DFT results

| crystal | space group | case | method | result | experiment |
|---|---|---|---|---|---|
| CdInO$_{4}$Sc (11-20) | R3m, no. 160 | 8.7 Å film | DFT-LDA | ionisation energy 5.85 eV | - |
| 4H-SnS2 | P63mc | - | HSEsol | calculated maximum bandgap in the neighbourhood of the Fermi energy 1.831 eV; calculated E$_{gap}$ (HOMO-LUMO) 1.831 eV | band gap 2.22 eV (4-layer polytype, optical absorption) |
| ZnCd2S3 | Cmc21 | - | PET-OMat-S+D3(BJ) (machine-learned potential) | mean atomic volume 23.1 Å^3/atom | - |
| CN$_{2}$Nb$_{2}$V | I4/mmm, no. 139 | - | LDA (VWN) | DOS near E$_{F}$ (about ±0.4 eV) 0.556 states/eV per atom | - |
| ordered PtGe$_{0.5}$Si$_{0.5}$ | Pmn2$_{1}$, no. 31 | - | DFT (PBE) | DOS near E$_{F}$ (about ±0.2 eV) 0.233 states/eV per atom | - |
| B3 AlSb | - | neutral antimony monovacancy ($\mathrm{V_{Sb}}$), 32-atom cell | r²SCAN+D4 | total spin moment m$_{s}$ of the cell 1 μ_B; maximum atom-resolved spin moment 0.052 μ_B | - |
| Ni3Cu3Sn2 | Pm | - | rVV10 | DOS near E$_{F}$ (about ±0.4 eV) 0.519 states/eV per atom | - |
| Cl$_{4}$HfN$_{4}$Ti$_{3}$ | Cmm2, no. 35 | - | PBE+D3(BJ) | formation energy per atom -1.70 eV atom⁻¹ | - |